Formula & Space group & Case & Theory & Remark & Result & experiment \\
\hline
calcium iridium oxide CaIr$_2$O$_6$ & #162 & (10-11)-oriented surface, d$_{slab}$ = 13.2 Å & r2SCAN+D3(BJ)-ATM & doubtful & max. atomic spin moment m$_s$ 0.883 μB & - \\
Ni$_2$Ge$_3$O$_8$ & #12 & (110)-oriented surface, d$_{slab}$ = 9.8 Å & DFT-PBEsol & - & max. atomic spin moment m$_s$ 1.558 μB & - \\
cesium chromium selenide CsCrSe$_2$ & #166 & (11-20)-oriented surface, d$_{slab}$ = 3.9 Å & DFT-HSE06 & - & max. atomic spin moment m$_s$ 3.201 μB & - \\
SrNi$_2$As$_2$O$_8$ & #148 & - & LDA+U & - & max. atomic spin moment m$_s$ 1.699 μB & - \\
Sr$_3$Co$_2$O$_4$Cl$_2$ & #139 & - & HSE12s & - & max. atomic spin moment m$_s$ 2.637 μB & - \\
FrCrSe2 & R-3m & (11-20) surface, 5.8 Å film & optB86b-vdW+U & - & max. atomic spin moment m$_s$ 3.678 μB & - \\
scheelite-type EuMoO$_4$ & - & - & r2SCAN+SOC & - & max. atomic spin moment m$_s$ 6.332 μB; maximum on-site orbital magnetic moment (absolute value) 0.390 μB & - \\
NdSeF & #129 & (100)-oriented surface, d$_{slab}$ = 4.0 Å & TM & - & max. atomic spin moment m$_s$ 2.848 μB & - \\
FeGeO$_3$ clinopyroxene & - & (001)-oriented surface, d$_{slab}$ = 7.5 Å & DFT-r2SCAN & - & max. atomic spin moment m$_s$ 3.541 μB & - \\
barium iron bismuth oxide Ba$_4$FeBi$_3$O$_{12}$ & #229 & - & HSE12 & - & max. atomic spin moment m$_s$ 4.165 μB & - \\
Mo$_3$VSeTe$_7$ & #156 & - & rev-vdW-DF2 & doubtful: the moment doesn't fit the electron count, so bands are partly filled on this k-mesh & max. atomic spin moment m$_s$ 0.883 μB & - \\
OsO2Cl2 & - & I substituting for Cl in a sheet, 1 in 8 & DFT-r2SCAN & doubtful & max. atomic spin moment m$_s$ 0.494 μB & - \\
Ni2SiO4 & Fd-3m & - & rev-vdW-DF2 & - & max. atomic spin moment m$_s$ 1.557 μB & Ni2SiO4 (Pnma): ordered moment = 2.08 μB (for Ni, the larger of two sites' moments, at 2 K, by neutron diffraction, on a powder) \\
radium manganese oxide RaMn$_2$O$_3$ & #12 & - & DFT-PBEsol & - & max. atomic spin moment m$_s$ 3.850 μB & - \\
natrochalcite-type NaH$_3$Co$_2$Mo$_2$O$_{10}$ & - & - & r2SCAN+rVV10 & - & max. atomic spin moment m$_s$ 2.628 μB & - \\
strontium vanadium oxide Sr$_3$V$_2$O$_8$ & #166 & Sn at the vanadium position, 12.5% Sn doping & r2SCAN+rVV10 & doubtful: the cell's symmetry or starting geometry may have kept it from a lower structure & max. atomic spin moment m$_s$ 0.287 μB & - \\